{"compound": "orthorhombic ordered Hf0.5Ti0.5Te5", "space_group": "No. 38", "method": "PBE+D3(BJ)", "unit cell dimension a [angstrom]": 13.58, "unit-cell parameter b [angstrom]": 3.894, "length of lattice vector c [angstrom]": 14.12, "calculated density [g/cm³]": 6.686, "average nearest-neighbor distance [angstrom]": 2.861, "mean interlayer spacing ⟨d⟩ [angstrom]": 7.058}
{"compound": "rutile-type SiO2", "system": "Ge substituting for Si, sublattice concentration 1/8", "method": "DFT (r2SCAN)", "unit cell dimension a [angstrom]": 4.214, "length of lattice vector c [angstrom]": 2.699, "average distance from the dopant site to its 6 nearest neighbors [angstrom]": 1.856, "change in cell volume per atom [%]": 2.429}
{"compound": "monoclinic In4Al4As7Sb", "space_group": "No. 6", "system": "S substituting for As (site 6 of 7), sublattice concentration 1/14", "method": "DFT-PBE", "unit cell dimension a [angstrom]": 8.509, "unit-cell parameter b [angstrom]": 4.260, "length of lattice vector c [angstrom]": 12.03, "average distance from the dopant site to its 4 nearest neighbors [angstrom]": 2.631, "change in cell volume per atom [%]": 0.300}
{"compound": "orthorhombic B4P2AsBi", "space_group": "No. 25", "method": "DFT (r2SCAN)", "unit cell dimension a [angstrom]": 3.395, "unit-cell parameter b [angstrom]": 6.808, "length of lattice vector c [angstrom]": 4.854, "calculated density [g/cm³]": 5.759, "average nearest-neighbor distance [angstrom]": 2.043, "average distance from Bi to its 4 nearest neighbors [angstrom]": 2.283}
{"compound": "δ-Pd2Al3", "system": "Ga substituting for Al (6-fold site), sublattice concentration 1/18", "method": "DFT (r2SCAN)", "unit cell dimension a [angstrom]": 4.205, "length of lattice vector c [angstrom]": 5.192, "average distance from the dopant site to its 6 nearest neighbors [angstrom]": 2.568, "change in cell volume per atom [%]": 0.106}
{"compound": "tetragonal perovskite KNbO3", "method": "DFT-PBEsol", "unit cell dimension a [angstrom]": 3.970, "length of lattice vector c [angstrom]": 4.061, "calculated density [g/cm³]": 4.670, "average nearest-neighbor distance [angstrom]": 2.097, "average distance from Nb to its 6 nearest neighbors [angstrom]": 2.004, "measured": "a = 3.997 Å (tetragonal perovskite); KNbO3 (Amm2): density = 4.64 g/cm³ (298 K)"}
{"compound": "monoclinic WMoS2Te2", "space_group": "No. 8", "method": "r²SCAN+D3(BJ)", "unit cell dimension a [angstrom]": 14.03, "unit-cell parameter b [angstrom]": 3.342, "length of lattice vector c [angstrom]": 5.783, "calculated density [g/cm³]": 7.488, "average nearest-neighbor distance [angstrom]": 2.505, "angle between the a and c axes of the conventional cell [degrees]": 101.4}
{"compound": "SrCuP", "space_group": "P63/mmc", "method": "DFT (r2SCAN)", "unit cell dimension a [angstrom]": 4.101, "length of lattice vector c [angstrom]": 8.523, "measured": "a = 4.146, c = 8.376 Å (X-ray diffraction)"}
{"compound": "GaAl5N3As3", "space_group": "P3m1", "system": "Hg substituting for Al (site 5 of 5), 5% Hg", "method": "DFT (r2SCAN)", "unit cell dimension a [angstrom]": 3.561, "length of lattice vector c [angstrom]": 17.66, "average distance from the dopant site to its 3 nearest neighbors [angstrom]": 2.445, "change in cell volume per atom [%]": 1.438}
{"compound": "orthorhombic KYPt2P2", "space_group": "No. 25", "method": "DFT-PBE", "unit cell dimension a [angstrom]": 4.089, "unit-cell parameter b [angstrom]": 4.303, "length of lattice vector c [angstrom]": 7.116}
{"compound": "monoclinic Na6Cl5Br", "space_group": "No. 10", "system": "Cd substituting for Na (site 1 of 4), sublattice concentration 1/12", "method": "DFT-PBE", "unit cell dimension a [angstrom]": 5.804, "unit-cell parameter b [angstrom]": 5.805, "length of lattice vector c [angstrom]": 9.161, "average distance from the dopant site to its 6 nearest neighbors [angstrom]": 2.992, "change in cell volume per atom [%]": 2.305}
{"compound": "monoclinic ordered GaTe0.5Se0.5", "space_group": "No. 8", "method": "PBE+D3(BJ)", "unit cell dimension a [angstrom]": 16.87, "unit-cell parameter b [angstrom]": 3.952, "length of lattice vector c [angstrom]": 10.13}